{"formula": "In₃Ga₃Sb₂AsP₃", "sg": "Cm, No. 8", "xc": "DFT-r2SCAN", "hole mass (harmonic mean over directions) [m_e]": 0.123, "highest zone-centre vibration of the computed cell [cm⁻¹]": 338.3, "energy of mixing from In3Ga3Sb2P4 and In3Ga3Sb2As4 in the Cm structure [meV/atom]": 0.851}
{"formula": "Sr3MgIn2", "sg": "P4/mmm", "xc": "r2SCAN+D4", "theoretical band gap [eV]": 0.00}
{"formula": "niobium disilicide", "sg": "Cmcm, No. 63", "case": "+2.4% biaxial strain in the (001) plane", "xc": "DFT-r2SCAN", "lattice constant a [Å]": 3.626, "lattice constant b [Å]": 14.60, "lattice constant c [Å]": 3.519, "density [g/cm³]": 5.313, "mean distance to the nearest neighbour [Å]": 2.533, "shortest distance from Nb to its first shell of neighbours [Å]": 2.653, "observed": "unstrained NbSi2 (hexagonal, P6222): density 5.45 g/cm³"}
{"formula": "HfScAu8Zn2", "sg": "P-1", "xc": "optB88-vdW", "density of states within about 0.4 eV of the Fermi level [states/eV per atom]": 0.347}
{"formula": "cassiterite (tin dioxide)", "case": "-0.75% biaxial strain in the (100) plane", "xc": "DFT-r2SCAN", "remark": "without LO-TO splitting", "highest zone-center phonon frequency [cm⁻¹]": 770, "observed": "unstrained SnO2 (rutile, P42/mnm): highest zone-centre phonon 777 cm⁻¹ (single crystal, B2g mode)"}
{"formula": "LuHfTaO₆", "sg": "P4₂nm, No. 102", "xc": "BLYP", "remark": "doubtful: it includes the strain energy of another functional's geometry", "formation energy [eV per atom]": -3.47}
{"formula": "TaCuGa₂", "sg": "P4/mmm, No. 123", "xc": "DFT-PBEsol", "elastic Debye temperature [K]": 370.5}
{"formula": "6H-SiC", "sg": "P63mc", "case": "+1% biaxial strain in the (10-10) plane", "xc": "GFN1-xTB (tight binding)", "volume [Å³ per atom]": 11.5, "observed": "unstrained SiC (6-layer polytype, P63mc): volume 10.36 Å³/atom (diffraction)"}
{"formula": "Y₄RuZn₃", "sg": "P4/mmm, No. 123", "xc": "rev-vdW-DF2", "volume [Å³ per atom]": 21.5}
{"formula": "ordered Mg₀.₅Zn₀.₅O", "sg": "Pmn2₁, No. 31", "case": "+1.6% biaxial strain in the (001) plane", "xc": "DFT (LDA)", "volume [Å³ per atom]": 12.0}
{"formula": "AlVO4", "sg": "P2/c", "xc": "DFT-PBEsol", "formation energy [eV per atom]": -2.63}
{"formula": "HfRhPtAl", "sg": "I-4m2, No. 119", "xc": "vdW-DF3-opt1", "density of states within about 0.2 eV of the Fermi level [states/eV per atom]": 0.219, "mean Fermi velocity [10⁵ m/s]": 3.702}
{"formula": "MnAlPb", "sg": "I4mm, No. 107", "xc": "LDA (VWN)", "density of states within about 0.2 eV of the Fermi level [states/eV per atom]": 0.752, "mean Fermi velocity [10⁵ m/s]": 3.956, "spin polarisation near the Fermi level [%]": -41.07, "largest spin moment on one atom [μB]": 2.874}
{"formula": "K₂LaTlI₆", "sg": "R3, No. 146", "xc": "DFT-HSE06", "theoretical band gap [eV]": 3.97}
{"formula": "spinel cadmium indate", "sg": "Fd-3m, No. 227", "xc": "PET-MAD-S 1.6 (machine-learned potential)", "mean lattice thermal conductivity at 300 K [W/(m K)]": 12.66, "mean lattice thermal conductivity at 300 K with a single isotope of each element [W/(m K)]": 12.76}
{"formula": "MgY₃C", "sg": "Pm-3m, No. 221", "xc": "LAK", "density of states within about 0.2 eV of the Fermi level [states/eV per atom]": 1.022}